Calculated properties

formula  space group  experimental value  method  average volume per atom [Å3/atom]
orthorhombic sodium gallium fluoride (NaGaF₄)  #63  -  r2SCAN  13
ZrSiO4  Cmmm  ZrSiO4 (I41/amd): volume 10.94 Å³/atom (diffraction)  SevenNet-l3i5 (machine-learned potential)  11
Sc2InAl2N5  C2/m  -  PBEsol  10
tetragonal ordered Mg₀.₅Cd₀.₅O  #115  -  SevenNet-l3i5+D3(BJ) (machine-learned potential)  14